At the PBEsol level, CrMoPt<sub>2</sub>Ni<sub>12</sub> [Cmmm, orthorhombic] shows a N(E) within ~0.4 eV of E<sub>F</sub> of 1.419 states/eV per atom, a spin polarization around the Fermi energy of 14.65 %, a Voigt–Reuss–Hill shear modulus of 99.34 GPa, an E<sub>Hill</sub> of 261.9 GPa, a maximum zone-centre vibrational frequency of the computational cell of 279.7 1/cm and a maximum local spin moment of 1.555 Bohr magnetons.
According to HSE06, the (11-20) surface of PdNiF2 [R-3m] (4.3 Å film) has a valence band maximum below the vacuum level of 3.8 eV.
At the rev-vdW-DF2 level, HfTi2S3Se3 [Cm] shows an atomic volume of 21 A^3/atom.
According to MGGAC, the (100) face of ordered In<sub>0.2</sub>Al<sub>0.8</sub>P<sub>0.2</sub>Sb<sub>0.8</sub> [I-4, tetragonal] (19.2-Å-thick slab) has a conduction band minimum below the vacuum level of 4.5 eV.
At the rev-vdW-DF2 level, NbS2 [R-3m] shows a theoretical band gap E<sub>g</sub> of 0.0 eV. Experiment gives NbS2 (P63/mmc) a band gap of 0 eV (a metal, no gap).
According to MS-PBEl, Ge2OF4 [Cc] has a theoretical maximum gap around the Fermi energy of 4.180 eV and a theoretical HOMO-LUMO gap of 4.180 eV.
At the r2SCAN level, the (11-20) surface of CsRbLa2O4 [P-6m2] (5.6 Å film) shows an E<sub>surf</sub> of 0.8 J m-2.
At the MACE-MPA-0+D3(BJ) (machine-learned potential) level, bromine-site chlorine in PdSe<sub>6</sub>Br<sub>2</sub> [P-1, triclinic] (1/6 substitution) shows a substitution energy E<sub>sub</sub> of -0.1 eV.
At the HSE06 level, germanium-site arsenic (site 4 of 5) in SnGe<sub>5</sub> [P6<sub>3</sub>mc, hexagonal] (1/40 substitution) (remark: doubtful: it includes the strain energy of another functional's geometry) shows a substitution energy E<sub>sub</sub> of 0.4 eV.
According to HSE06, RbCO [Fmmm] has a theoretical band gap E<sub>g</sub> of 3.4 eV.
At the PBEsol level, Ta<sub>5</sub>W<sub>4</sub>Al [P4/mmm, tetragonal] shows a N(E) within ~0.2 eV of E<sub>F</sub> of 0.526 states/eV per atom, a Voigt–Reuss–Hill shear modulus of 87.83 GPa, an E<sub>Hill</sub> of 234.6 GPa, a c<sub>11</sub> of 359.4 GPa, a c<sub>12</sub> of 196.2 GPa and a c<sub>13</sub> of 165.5 GPa.
According to HSE06, a neutral Sb-on-Ti antisite in TiNi9Sb2 [P4/mmm] (48-atom cell) has a N(E) within ~0.4 eV of E<sub>F</sub> of 0.439 states/eV per atom.
According to r2SCAN, neutral La_Tl (site 1 of 2) in RbLaTl2I6 [R3, no. 146] (30-atom supercell, elemental reference states) has an E<sub>form</sub> of -0.3 eV.
According to mBEEF, Nb<sub>2</sub>Mo<sub>6</sub>CN<sub>7</sub> [P3m1, trigonal] (remark: doubtful: it includes the strain energy of another functional's geometry) has an E<sub>f</sub> of -0.5 eV per atom.
At the PET-OMat-S (machine-learned potential) level, Fe<sub>5</sub>AgPt<sub>3</sub>Ni [Pmm2, orthorhombic] shows an E<sub>f</sub> of -0.1 eV per atom.
According to LDA, the (010) surface of Ti3Ir2CuGaAl2 [Amm2] (18.6 Å film) has a WF of 4.6 eV.
At the r2SCAN level, a neutral magnesium monovacancy (3-fold site) in CaMg<sub>2</sub>Al<sub>2</sub>N<sub>4</sub> [Cm, monoclinic] (simulation box of 27 atoms) shows a total spin moment per cell of 2 Bohr magnetons and a maximum local spin moment of 0.478 Bohr magnetons.
According to r2SCAN, the (100) face of BaMgBiH [P4/nmm, tetragonal] (7.1-Å-thick slab) has an E<sub>surf</sub> of 0.6 J m-2.
According to HSE06, rhombohedral ScF<sub>3</sub> [R-3c, rhombohedral] has a theoretical maximum gap around the Fermi energy of 8.872 eV and a theoretical HOMO-LUMO gap of 8.872 eV.
At the PBEsol level, nickel-site palladium (site 3 of 3) in CrNi<sub>7</sub> [P-6m2, hexagonal] (1/21 substitution) shows a unit cell dimension a of 4.944 angstrom, a c of 4.023 angstrom, a mean dopant–neighbour distance over the 12 closest atoms of 2.516 angstrom and a ΔV/V (per-atom volumes) of 1.962 %.
According to PBEsol, sulfur-site nitrogen (3-fold site) in MgTi<sub>4</sub>S<sub>8</sub> [R-3m, rhombohedral] (1/32 substitution) has a N(E) within ~0.4 eV of E<sub>F</sub> of 0.401 states/eV per atom.
According to r2SCAN, the (010) surface of SrPd2Al [Pmmn] (13.8 Å film) (remark: doubtful) has a N(E) within ~0.2 eV of E<sub>F</sub> of 0.357 states/eV per atom.
According to HSE12s, arsenic-site tellurium (site 2 of 2) in B<sub>3</sub>N<sub>2</sub>As [P3m1, trigonal] (1/8 substitution) (remark: doubtful) has a N(E) within ~0.4 eV of E<sub>F</sub> of 0.139 states/eV per atom.
At the HSE12+SOC level, Si3Ge2Sn [Pmm2] shows a theoretical maximum gap around the Fermi energy of 0.773 eV and a theoretical HOMO-LUMO gap of 0.773 eV.